Calculated properties

crystal; symmetry; functional; atomic volume [A^3/atom]; measured
Cs3AuSe2; R-3c; r²SCAN+rVV10; 43.1; -
antiperovskite CoNi3N; -; r2SCAN; 10.2; -
As8P8Te4; P-1; r2SCAN; 28.4; -
Mg2Ge3O6(OH)4; P1; r2SCAN; 8.2; -
BaCaSn; P63/mmc; r2SCAN; 37.3; -
zirconium manganese silicide Zr3Mn2Si3; Cmcm; r2SCAN; 16.7; -
BeSiO3; Ibam; r2SCAN; 10.5; -
rubidium lithium tin oxide Rb2Li2SnO4; C2/m; r2SCAN; 13.6; -
Rb3Bi2Br9; R3; r²SCAN+rVV10; 39.2; -
tetragonal MnFeAs; -; r2SCAN; 14.6; volume = 14.00 Å³/atom (diffraction)
BaNi2(AsO4)2; R-3; r²SCAN+U; 12.9; volume = 12.82 Å³/atom (diffraction)
chromium vanadium molybdenum oxide CrVMoO7; P-1; PBE; 14.2; volume = 13.91 Å³/atom (153 K, diffraction)
sodium magnesium manganese selenide Na2MgMnSe4; P21/m; r2SCAN; 21.9; -
Pt2SeI2; I-4m2; r²SCAN+D4; 28.3; -
double perovskite La2ZnTiO6; -; PBE; 12.7; volume = 12.33 Å³/atom (diffraction)
ThOTe; P4/nmm; PBE; 22.0; volume = 21.47 Å³/atom (diffraction)
Li7Ir; Fm-3m; r2SCAN; 14.9; -
YHBr2; P63/mmc; HSE06+D3; 21.1; -
Th(PO4)Cl; Pbcm; r²SCAN+rVV10; 17.5; -
cesium beryllium manganese telluride Cs2BeMn2Te4; P42/nnm; r²SCAN+rVV10; 33.9; -
rubidium sodium zirconium fluoride RbNaZrF6; Immm; r2SCAN; 16.8; -
ZnFeBTe4O12; I212121; r²SCAN+U; 15.4; -
sodium lithium manganese chloride NaLiMn2Cl6; P21212; r2SCAN; 20.8; -
CaPb(CN2)2; R-3m; r²SCAN+rVV10; 15.7; -
Re-Ni-Ir compound ReNi4Ir3; P-4m2; PBE; 12.7; -
(C6H4O2)(Cl2); P-1; r²SCAN+D4; 13.8; -
barium lead chloride BaPb2Cl6; P-31m; HSEsol; 34.0; -
lanthanum platinum silicide LaPtSi; P-6m2; r2SCAN; 22.4; -
rubidium magnesium hydride Rb2MgH4; Pnma; r2SCAN; 20.5; -
Sc-Os-Ga compound ScOsGa2; Pm-3m; r2SCAN; 15.9; -
VFeP2; Pmn21; r2SCAN; 12.8; -
GaP3O9; Cc; r2SCAN; 12.0; -